Mg2Zn3S4Se in R3m by N12-SX -> computed smallest valence-to-conduction band gap at the same k-point 3.038 eV
tetragonal Bi2ZnMgLi2 in P-4m2 by r²SCAN -> computed smallest valence-to-conduction band gap at the same k-point 0.201 eV
Ag2Au2SnPbO4 in C2 by GGA-PBEsol -> speed of sound (shear waves, polycrystal) 1.264 km s⁻¹, Debye temperature derived from elastic moduli 166.1 K
monoclinic GaAl2Pt3Y6 in C2 by GGA-PBEsol -> cell volume per atom 22 A^3/atom
cubic VAu3Te4 in P-43m by rev-vdW-DF2 -> compression modulus 27 GPa
trigonal Mo2TiSe6 in P3m1, (0001) biaxial strain, ε = -1.5% by rVV10 -> density of states within about 0.2 eV of the Fermi energy 0.180 states/eV per atom, energy difference ΔE with respect to the unstrained lattice 5.544 meV/atom, mean in-plane normal stress in the tension-positive convention -2.810 GPa
ZrZnAl2 in Cmmm by PET-MAD-S 1.6 (machine-learned potential) -> maximum phonon frequency at Γ (simulation cell) 345.7 cm^-1
tetragonal CdKRbO2 in I4mm by AK13 -> effective mass of electrons 1.54 mₑ
YRuP in P-62m by PET-OMat-S (machine-learned potential) (remark: without LO-TO splitting) -> highest optical phonon frequency at Γ 314 cm^-1
LaCd2 in P6/mmm by GGA-PBEsol -> E_f -0.4 eV per atom
trigonal BiTaBaO6 in P312 by GGA-PBEsol -> E_f -2.2 eV per atom
monoclinic Ag2CuAu3 in C2/m by HSE12s+SOC -> computed energy band gap 0.0 eV
tetragonal MnMgSi in P4/nmm by r2SCAN+D3(BJ) (remark: not the ground state) -> E_f -0.3 eV per atom
monoclinic HgSn3Pb2Se6 in Cm by vdW-DF-cx (remark: doubtful) -> effective mass of electrons 0.20 mₑ
monoclinic TaLa2LiO6 in P2_1/c by GGA-PBEsol -> computed energy band gap 3.9 eV
In3AlAs3Bi in R3m by LDA -> E_f -0.1 eV per atom
L10 FeNi, [001], [100] shear strain component = +3.6% by r²SCAN -> magnetization M 1.8 μ_B/atom; vs expt.: unstrained Fe0.5Ni0.5 (alloy, Fm-3m): saturation moment per atom 1.69 μB (experimental value quoted from Swartzendruber et al.)
tetragonal Cu2AgAu3 in P4/mmm by LDA (remark: doubtful: it relaxed to a cell whose proportions differ from the given one's by over 8%) -> E_f 0.0 eV per atom
TiN (titanium nitride), (111) biaxial strain, ε = +2.4% by HISS -> cell volume per atom 10 A^3/atom; vs expt.: unstrained TiN (Fm-3m): volume 9.49 Å³/atom (diffraction)
orthorhombic W3Ge4Si2 in C222 by AM05 -> cell volume per atom 14 A^3/atom
tetragonal In3AgAs2S2 in P-4m2, at p = 3 GPa by HSE -> computed energy band gap 0.8 eV
hexagonal Ca4N2ClI in P-6m2, at p = 4 GPa by r²SCAN (remark: without LO-TO splitting) -> highest optical phonon frequency at Γ 520 cm^-1
orthorhombic SnVTa in Imma, with the lattice vectors of TaVGa by HSE (remark: without LO-TO splitting) -> highest optical phonon frequency at Γ 502 cm^-1
RbAlMo2O8 in P-3m1 by HSE12s -> computed energy band gap 5.6 eV
tetragonal CoTi2 in I4/mcm by LDA -> density of states within about 0.2 eV of the Fermi energy 1.307 states/eV per atom
zircon-type gadolinium vanadate by PBE0 -> magnetization M 1.2 μ_B/atom
trigonal MoW3S4Te4 in P3m1, (0001) biaxial strain, ε = -3% by HSE06+D3(BJ) -> computed energy band gap 0.0 eV
orthorhombic Ni5Fe in Cmmm by r2SCAN+rVV10 -> cell volume per atom 11 A^3/atom
w-BN in P63mc, +3.38% shear strain between [1-100] and [11-20] by r²SCAN -> energy difference ΔE with respect to the unstrained lattice 8.846 meV/atom, τ 14.22 GPa
orthorhombic MoHfGe in Pnma, +1% uniaxial deformation along [010] by r²SCAN -> lowest optical phonon frequency at Γ (imaginary shown as negative) 85.98 cm^-1
cubic Co3VS4 in P-43m, with the lattice vectors of VCo3Se4 by HSE12s -> computed energy band gap 0.0 eV
orthorhombic Bi2In2CoAg in F222 by HSE (remark: doubtful: it relaxed to a cell whose proportions differ from the given one's by over 8%) -> density of states within about 0.2 eV of the Fermi energy 0.343 states/eV per atom, near-EF spin polarization -4.70 %, highest spin moment of any atom 2.009 μB